DFT-HSE06 gives ordered Fe₃Ga₂Si₂.₅Ge₁.₅ (space group Amm2) (remark: doubtful: it includes the strain energy of another functional's geometry) an energy of mixing from Fe3Ga2Si4 and Fe3Ga2Ge4 in the Cmcm structure of 88.62 meV/atom. r2SCAN+D3(BJ) predicts that LaLu₃O₄Bi₄S₈ (space group I4mm) has a density of 7.103 g/cm³, a mean distance to the nearest neighbour of 2.451 Å, a lattice constant a of 5.517 Å, a lattice constant c of 27.96 Å, a mean distance from Lu to its 4 nearest neighbours of 2.208 Å and a mean distance from La to its 4 nearest neighbours of 2.388 Å. DFT-PBEsol gives In₂BSb₃ (space group I-4m2) a formation energy of 0.29 eV/atom. BEEF-vdW predicts that lithium at the gallium position in wolframite-type TaGaO₄ (1 in 4) has a net spin moment of the cell of 2 μB and a largest spin moment on one atom of 0.277 μB. MS0 predicts that the (110) surface plane of Mo₂IrCo intermetallic (space group P4/mmm) (3.8 Å film) (remark: doubtful) has a density of states within about 0.2 eV of the Fermi level of 1.092 states/eV per atom. DFT-r2SCAN gives a neutral arsenic-on-gallium antisite (site 3 of 4) in Al₃Ga₄P₄As₃ (space group R3m) (42-atom cell) a mean outward shift of the defect site's first shell of neighbours of 0.135 Å and a largest shift of a host atom of 0.145 Å. TASK predicts that phosphorus at the nitrogen position (site 3 of 3) in zinc tungsten nitride Zn₃WN₄ (space group Pmn2₁) (12.5% P) has a calculated widest gap near the Fermi level of 2.457 eV and a calculated gap between filled and empty levels of 2.457 eV. In the lab, undoped Zn3WN4 (Pmn21) shows a band gap of 4.0 eV (powder, diffuse reflectance). EAM (force field) predicts that Pd₈Ni₃Pt intermetallic (space group P1) has an elastic Debye temperature of 284.4 K. DFT-PBEsol predicts that the (100) surface of IrB (space group P4/nmm) (12.8 Å film) has a surface energy of 2.64 J/m2. HISS predicts that ordered In₀.₈Ga₀.₂As(100) (space group I-4) (9.5 Å film) has an ionization potential of 5.09 eV. N12 predicts that gold at the indium position in Mg₅Zn₂In intermetallic (space group Fmmm) (1 in 4) (remark: doubtful: it includes the strain energy of another functional's geometry) has a substitution energy of -1.08 eV. DFT-HSE06 gives Al₄CdSb₄Se (space group Cm) an onset of strong absorption (10 per μm) of 2.804 eV, a reflectance at 589 nm of 32.34 %, a refractive index at 589 nm of 3.632, an extinction coefficient at 589 nm of 0.129, a refractive index at 193 nm of 1.179 and an extinction coefficient at 193 nm of 2.541. HSE06+D3 gives the gallium tin iodide Ga₂SnI₆ (space group R3) a calculated smallest direct gap of 2.674 eV and a hole mass (harmonic mean over directions) of 1.128 m_e. DFT-PBEsol gives the (001) surface plane of Ti₂Au intermetallic (space group I4/mmm) (16.7 Å film) a work function of 4.15 eV. HISS+SOC gives the (110) surface of half-Heusler TiIrAs (space group F-43m) (6.2 Å film) (remark: doubtful: it includes the strain energy of another functional's geometry) a surface energy of 2.06 J/m2. DFT-HSE06 predicts that antimony at the calcium position in calcium copper oxide CaCu₃O₄ (space group Cmmm) (1 in 4) (remark: doubtful: it includes the strain energy of another functional's geometry) has a substitution energy of 5.86 eV.